hexagonal sodium selenide (#194) / PBE+D4 / volume 22.7 Å³ per atom [measured: Na2Se (Fm-3m): volume 26.31 Å³/atom (diffraction)]
monoclinic ordered Zr0.25Hf0.75N (#12) / PET-OMat-S (machine-learned potential) / shear modulus (Hill average) 134.5 GPa / Young's modulus (Hill average) 341.9 GPa / Poisson's ratio (Hill average) 0.271 / longitudinal speed of sound in a polycrystal 5.967 km/s / transverse speed of sound in a polycrystal 3.343 km/s / elastic Debye temperature 486.9 K
Cr4ZrMo3N8 (Cm) / PBEsol / density of states within about 0.4 eV of the Fermi level 0.548 states/eV per atom
trigonal CaCd2P2 (#164) / PBEsol / volume 21.6 Å³ per atom [measured: volume 22.28 Å³/atom (diffraction)]
monoclinic Ta5NbC6 (#12), +1.6% uniaxial strain parallel to [100] / PBEsol / volume 11.0 Å³ per atom
PtMoSe2Te2 (P-6m2) / rev-vdW-DF2 / volume 22.9 Å³ per atom
BeReN2 (P63/mmc) / MACE-MPA-0 (machine-learned potential) / elastic constant C11 -445.0 GPa / elastic constant C12 1296 GPa / elastic constant C13 197.7 GPa / elastic constant C33 524.8 GPa / elastic constant C44 19.60 GPa
SrPbAsI (Pmm2) / PBE+D3(BJ) / lattice constant a 4.343 Å / lattice constant b 5.021 Å / lattice constant c 8.312 Å / density 4.550 g/cm³ / mean distance to the nearest neighbour 2.942 Å
BaHg2SnSe4 (I222) / PET-OMat-S (machine-learned potential) / formation energy -0.69 eV per atom
rhombohedral ordered Sc0.5Al0.5N (#160), under biaxial strain of +0.75% in the (10-10) plane / PET-OMat-S (machine-learned potential) / volume 12.8 Å³ per atom
cubic FePb2TaO6 (#225), in the ScPb2TaO6 lattice / PBE (remark: doubtful) / computed band gap 0.42 eV
orthorhombic ordered TiSn0.5Si0.5O4 (#47) / PBEsol / hole mass (harmonic mean over directions) 1.865 m_e / shear modulus (Hill average) 111.2 GPa / Young's modulus (Hill average) 286.8 GPa / Poisson's ratio (Hill average) 0.289 / longitudinal speed of sound in a polycrystal 8.674 km/s
cubic Mn6FeNi (#200) / SevenNet-l3i5 (machine-learned potential) (remark: without LO-TO splitting) / highest zone-center phonon frequency 355 cm⁻¹
hexagonal Cr4AlGeC2 (#187) / PBEsol / lattice constant a 2.856 Å / lattice constant c 12.25 Å / density 6.362 g/cm³ / mean distance to the nearest neighbour 2.113 Å
tetragonal Ag4WO4 (#139) / LDA (remark: doubtful) / hole mass (harmonic mean over directions) 0.287 m_e
cubic TiCo (#221), in the TiOs lattice / PBEsol / mean distance to the nearest neighbour 2.651 Å / mean distance from the Co site to its 8 nearest neighbours 2.651 Å
hexagonal ordered Sn0.5Ge0.5 (#186), at a pressure of 4.5 GPa / GFN1-xTB (tight binding) / volume 26.6 Å³ per atom
LaZn3Si2 (P6/mmm) / PET-MAD-S 1.6 (machine-learned potential) / elastic constant C44 21.48 GPa
trigonal WReSTe3 (#156) / rev-vdW-DF2 / formation energy -0.04 eV per atom
rhombohedral In4P2NSb (#160), under biaxial strain of +0.5% in the (0001) plane / r2SCAN / density of states within about 0.2 eV of the Fermi level 0.104 states/eV per atom / energy relative to the unstrained cell 0.350 meV/atom / mean in-plane stress, positive in tension 0.589 GPa
rock-salt ScN (Fm-3m) / MACE-MPA-0 (machine-learned potential) / bulk modulus 192 GPa [measured: bulk modulus 221 GPa (powder, synchrotron XRD in a diamond anvil cell to 53.9 GPa)]
rhombohedral ordered W0.5Mo0.5S2 (#160), uniaxial strain ∥ [1-100]: +3%, transverse dimensions constant / GFN1-xTB (tight binding) (remark: doubtful: it relaxed to a cell whose proportions differ from the given one's by over 8%) / hole mass (harmonic mean over directions) 0.641 m_e / energy relative to the unstrained cell 7.985 meV/atom / uniaxial stress, positive in tension 4.837 GPa
orthorhombic MnCoB2 (#31) / MACE-MPA-0 (machine-learned potential) / volume 7.7 Å³ per atom
monoclinic ordered Hf0.5Ti0.5S1.75Se0.25 (#8) / PBE0 / computed smallest direct gap 1.452 eV
trigonal TiMo2ReS8 (#156), (0001) in-plane biaxial strain of +3%, no out-of-plane cell relaxation / PBE+D3(BJ) / largest spin moment on one atom 0.078 μB / energy relative to the unstrained cell 21.06 meV/atom / mean in-plane stress, positive in tension 6.246 GPa
Ti4Si3C (Fmmm) / PET-MAD-S 1.6 (machine-learned potential) / volume 13.8 Å³ per atom
rhombohedral Co3NiGe4 (#146), under biaxial strain of +1.6% in the (0001) plane / BLYP / volume 14.4 Å³ per atom
tetragonal BaTiO3 (P4mm), at 2 GPa / GW (G0W0 from PBE) / computed band gap 3.34 eV [measured: BaTiO3 (P4mm): band gap 3.3 eV (n-type)]
tetragonal Pb3Zr2O7 (#139) / PBEsol / mean electron effective mass 0.40 electron masses
tetragonal AuZr2 (#139), in the CuZr2 lattice / r2SCAN (remark: doubtful) / density of states within about 0.2 eV of the Fermi level 0.420 states/eV per atom
orthorhombic ordered PbTi0.5Zr0.5O3 (#38) / MACE-MPA-0 (machine-learned potential) (remark: doubtful: it relaxed to a cell whose proportions differ from the given one's by over 8%) / shear modulus (Hill average) 25.23 GPa / Young's modulus (Hill average) 67.01 GPa / Poisson's ratio (Hill average) 0.328 / longitudinal speed of sound in a polycrystal 3.689 km/s / transverse speed of sound in a polycrystal 1.866 km/s / elastic Debye temperature 253.2 K [measured: PbTi0.5Zr0.5O3 (alloy): shear modulus 30 GPa (ceramic, sample possibly porous)]
rhombohedral TiCr3O6 (#146) / PBEsol / formation energy -2.24 eV per atom